First-principles data

When As$_2$Ru$_3$Sc$_3$Si (P-62m) is calculated with r2SCAN, the minimum eigenvalue of the electron-phonon resistivity tensor ρ$_e$-ph at 300 K is 7.20 μΩ·cm, the maximum-to-minimum directional resistivity ratio is 35.58, the ρ$_{ph}$(77 K) from Ziman's formula with r2SCAN is 3.44 μΩ·cm, the temperature coefficient of the phonon-limited resistivity at 300 K in r2SCAN is 0.364 % per K, the Drude mean free time of electrons at 300 K from the r2SCAN functional is 17.3 fs and the r2SCAN plasma frequency is 3.72 eV.

When CuHS (P-3m1) is calculated with r2SCAN+D4, the ρ$_{calc}$ is 3.92 g/cm3 and the decomposition energy (negative if stable) is 77 meV atom⁻¹.

When AuF$_4$Na (I4/mcm) is calculated with r2SCAN, the electronic contribution to the dielectric constant from r2SCAN is 2.48.

We ran the Wannier-Mott model (on r2SCAN's masses and permittivity) on AgZn4Te4Br (Cm) and found that its Wannier-Mott exciton radius is 39.9 angstrom and its exciton binding energy in the hydrogenic Wannier model is 0.026 eV.

When orthorhombic perovskite InLaO$_3$ is calculated with r2SCAN, the static dielectric constant κ is 24.6. When it is measured, the static permittivity is 23.7 (orthorhombic perovskite, single crystal).

When CdP$_2$Sn chalcopyrite is calculated with HSE06, the computed direct gap E$_g$^dir is 1.20 eV. Measurements on it find a band gap of 1.17 eV (chalcopyrite).

When CdGe$_2$S$_4$ (I-4) is calculated with r2SCAN+rVV10 (remark: without LO-TO splitting), the highest optical phonon frequency at Γ is 394 1/cm.

We ran r2SCAN+rVV10 on I$_2$PdTl$_4$ (I4/mmm) and found that its net magnetic moment μ is 0.00 μB/atom.

When Pb2O(IO3)2 (Pc) is calculated with r2SCAN+rVV10, the V/N is 17.2 Å³/atom.

We ran r2SCAN+rVV10 on NaNbO$_2$ (P6$_3$/mmc) and found that its net magnetic moment μ is 0.00 μB/atom.

When ordered Ga$_2$Ge$_{0.5}$Si$_{0.5}$S$_2$ (P3m1) is calculated with r2SCAN+D4, the minimum VB1–VB2 splitting over states near the VBM is 0.00 eV, the lowest hole effective mass in any crystal direction is 0.28 m0, the energy separation to the next band at the valence band maximum is 0.00 eV and the average in-plane hole effective mass is 0.28 m0.

We ran r2SCAN on Ac$_2$BrP (R-3m) and found that its enthalpy of formation is -1.71 eV per atom.

We ran r2SCAN+rVV10 on rock salt PbTe (Fm-3m) (remark: without LO-TO splitting) and found that its highest optical phonon frequency at Γ is 36 1/cm. Experimentally, it has a highest zone-centre phonon of 31.69 cm⁻¹ (300 K, zone-centre TO phonon).

We ran r2SCAN on BiLaSb (Cmcm) and found that its net magnetic moment μ is 0.00 μB/atom.

We ran r2SCAN on Mg2ScO2N (I4/mmm) and found that its m$_h$* along the heaviest direction is 48.57 m0, its hole DOS mass is 1.66 m0, its energy separation to the next band at the valence band maximum is 0.00 eV, its minimum VB1–VB2 splitting over states near the VBM is 0.00 eV and its absolute VBM offset between spin channels is 0.00 eV.

We ran r2SCAN+rVV10 on F$_3$H$_3$K$_2$Si (R3m) and found that its net magnetic moment μ is 0.00 μB/atom.

When BrZr (R-3m) (wavelength: 633, thickness: 10) is calculated with r2SCAN+rVV10, the −ε$_1$/ε$_2$ at 633 nm is 0.00 and the width of the hyperbolic energy window is 0.00 eV.

When AlNaSe$_2$ (I-42d) is calculated with r2SCAN (remark: without LO-TO splitting), the highest optical phonon frequency at Γ is 381 1/cm.

We ran r2SCAN on BeO (Pnma) and found that its computed direct gap E$_g$^dir is 7.58 eV. As measured, BeO (P63mc) has a band gap of 10.4 eV.

We ran anisotropic Eliashberg theory in PBEsol on KIr2As2 (I4/mmm) and found that its T$_c$ (aniso. Eliashberg) is 0.0 K.

We ran r2SCAN+rVV10 on AlF$_4$O$_2$V (Pc) and found that its static dielectric constant κ is 12.3.

We ran r2SCAN, averaged at 300 K on CuNaO (Cmme) and found that its average effective mass of holes is 0.984 m0.

We ran an optimally tuned hybrid (PBE-based, with a spin-orbit correction) on defect chalcopyrite Al$_2$HgS$_4$ and found that its computed E$_g$^dir − E$_g$ (optimally tuned hybrid) is 0.09 eV.

We ran an optimally tuned hybrid with spin-orbit coupling on GaGeP (Pmn2$_1$) and found that its computed bandgap energy is 1.26 eV.

We ran a symmetry test for piezoelectricity on NaHoTi2O6 (Pbcm) and found that its magnitude of d$_{33}$ along [001] is 0.0 pC/N, its max. k_t² is 0.0 %, its maximum longitudinal piezoelectric strain coefficient is 0.0 pC/N, its largest e$_{33}$ over all crystal orientations is 0.00 C/m2, its largest transverse piezoelectric stress coefficient e$_{31}$,f of a film clamped in plane is 0.00 C/m2 and its maximum longitudinal piezoelectric voltage coefficient is 0 mV m/N.

We ran r2SCAN on InPd$_2$SbZr$_2$ (I-42d) and found that its m*$_{DOS}$,e is 1.43 m0, its effective electron mass m$_n$* in the direction of lowest mass is 0.59 m0, its m*$_e$ along the heaviest axis is 0.64 m0, its splitting between the lowest and next conduction bands at the conduction band minimum is 0.80 eV, its hole DOS mass is 3.13 m0 and its lowest hole effective mass in any crystal direction is 0.96 m0.

When LiCuHfSe3 (Cmc21) is calculated with r2SCAN, the enthalpy of formation is -1.17 eV per atom.

We ran r2SCAN on HgPbPd$_3$Se$_2$ (R-3m) and found that its V/N is 21.1 Å³/atom.

We ran PBEsol with the coupling to phonons on IrPb$_3$Sr (I4mm) and found that its linear specific heat coefficient is 5.63 mJ/(mol K²).

When ClCu$_2$Sr$_2$ (P-6m2) is calculated with r2SCAN, the enthalpy of formation is -0.89 eV per atom.

We ran r2SCAN on S$_5$Sc$_4$Tb (I4/m) and found that its ρ$_{calc}$ is 4.49 g/cm3, its decomposition energy (negative if stable) is 33 meV atom⁻¹ and its electronic density of states at the Fermi level N(E$_F$) is 0.48 per eV per atom.

When N$_3$Na (P6/mmm) is calculated with r2SCAN, the ρ$_{calc}$ is 1.45 g/cm3, the decomposition energy (negative if stable) is 33 meV atom⁻¹, the cohesive energy is 3.96 eV per atom and the electronic density of states at the Fermi level N(E$_F$) is 0.62 per eV per atom. When N3Na (F5_1, trigonal, R-3m) is measured, the density is 1.846 g/cm³.